Calculated properties

According to DFT-LDA, V [Im-3m] has a volume of 13 Å³/atom. In experiments on it, the volume is 13.73 Å³/atom (diffraction).